First-principles data

GGA-PBEsol run on spinel trihafnium tetranitride finished: atomic volume = 12.9 Å3/atom; vs measured: Hf3N4 (I-43d): volume = 10.75 Å³/atom (diffraction)
GFN1-xTB (tight binding) run on trigonal Ti6O in P-31m, #162 finished: atomic volume = 15.8 Å3/atom; vs measured: volume = 15.43 Å³/atom (diffraction)
HSE run on monoclinic CZSiS (Cu2ZnSiS4) in Pc, #7, -2% axial strain in the [100] direction finished: atomic volume = 18.2 Å3/atom; vs measured: unstrained Cu2ZnSiS4 (Pmn21): volume = 18.26 Å³/atom (296 K, diffraction)
SCAN run on Si7C in Pmm2, +1.2% uniaxial strain along [010] finished: atomic volume = 17.3 Å3/atom